DFT results

HSE06 predicts that Ca₅B₄SeO₁₄ in P4/mnc has a calculated band gap of 4.30 eV.
Boltzmann equation in r²SCAN gives Mn2Al in I4/mmm (temperature: 300) (remark: without scattering by electrons or spins; metallic, and in good metals electrons carry most of the heat; the lattice part leaves out scattering by electrons, so may be too high) a mean lattice thermal conductivity at 300 K by the Boltzmann equation in r2SCAN of 19.60 W/(m K), a lattice thermal conductivity in its worst direction at 300 K by the Boltzmann equation in r2SCAN of 14.88 W/(m K) and a ratio of the best direction's lattice thermal conductivity to the worst's at 300 K by the Boltzmann equation in r2SCAN of 1.48.
r²SCAN+rVV10 predicts that the (100) surface of P2O3F4 in Pcca has a surface energy of 0.10 J/m2.
r²SCAN predicts that Ga₃Fe₂Mn in Cmmm has a magnetic moment of 0.00 μB/atom.
r²SCAN gives ScAgSe₂ in P2₁2₁2₁ a magnetic moment of 0.00 μB/atom.
HSE06 gives Sn₂Cd₂Sb₃P in C2 a calculated band gap of 0.35 eV.
r²SCAN+rVV10 predicts that the (120) face of P₄O₇Se in P2₁/c has a surface energy of 0.15 J/m2.
r²SCAN gives Sc₂Tb in R-3m (remark: 4f moments left out) a magnetic moment of 0.00 μB/atom.
the study of a defect (r²SCAN, against HSE06's band edges) gives a Sn vacancy in SnSr₂ in Pnma a defect's formation energy in mid-gap, under the growth that favours it of 0.51 eV.
HSE06+D3 predicts that GaAg₂TlSe₄ in I-4 has a volume of 25.9 Å³/atom.
r²SCAN+rVV10, harmonic predicts that NaC₂H₃N₄·2H₂O in Pnma has a lowest optical phonon at Γ (negative if imaginary) by r2SCAN of -99 cm⁻¹, a highest phonon at Γ without the LO shift by r2SCAN of 3578 cm⁻¹, a lowest phonon among the waves that double the cell (negative if imaginary) by r2SCAN of -99 cm⁻¹, a most imaginary phonon (negative, or 0 if there is none) by r2SCAN of -99 cm⁻¹ and a top of the phonon spectrum by r2SCAN of 3593 cm⁻¹.
r²SCAN gives Y3MnO7 in Amm2 a volume of 12.3 Å³/atom.
PBEsol+DMFT at 600 K, paramagnetic gives MnNbOF5·4H2O in P21 (double counting: following, kelvin: 600) a paramagnet's gap by DMFT of 2.6 eV, a paramagnet's largest lasting local moment along one axis by DMFT of 4.86 μB and a largest instantaneous local moment along one axis by DMFT of 4.87 μB.
HSE06 gives titanite-type AlCaSiO₄F a calculated least direct gap of 7.27 eV.
r²SCAN gives FeCr₉B₆ in I4/m a shear strain at the peak stress of 16 % and an ideal shear strength of the (001) planes along a of 27.8 GPa.
In experiments on Cu2NaO2 (Pnma), the ordered moment is 0.56 μB (orthorhombic, powder, for Cu, neutron diffraction). r²SCAN gives Cu₂NaO₂ in Pnma a largest atomic moment of 0.59 μB, a magnetisation of 0.00 T and a lead of parallel spins over the best other order of -5 meV per magnetic atom.
r²SCAN gives the (100) face of Co₂Cs₃F₉ in C2/c an ionization potential of 6.42 eV.
r²SCAN+U predicts that Cu₃Mo₂O₁₀H₂ in P-1 has a formation energy of -1.40 eV/atom.
r²SCAN predicts that U2PN2 in P-3m1 has a calculated band gap of 0.00 eV.
Experiment gives GaMn (L1_0, P4/mmm) a saturation magnetisation of 0.78 T. r²SCAN gives L10-ordered GaMn a largest atomic moment of 3.44 μB, a magnetisation of 0.00 T, a size of the spin polarisation at Fermi level of 0.00 % and a lead of parallel spins over the best other order of -72.6 meV per magnetic atom.
r²SCAN gives In₃AgAs₂S₂ in P-4m2 a density of 5.21 g/cm³, an energy above competing phases of 27 meV/atom and a cohesive energy of 3.18 eV/atom.
HSE06 gives ZnCoFe4O8 in F-43m a calculated least direct gap of 2.65 eV, a density of 5.26 g/cm³ and an energy above competing phases of 0 meV/atom.
Measurements on SnNi2Mg (Fm-3m) find a volume of 14.17 Å³/atom (diffraction). r²SCAN predicts that L21 SnNi₂Mg has a volume of 14.2 Å³/atom.
r²SCAN gives GaCr₂ in I4/mmm a formation energy of -0.08 eV/atom.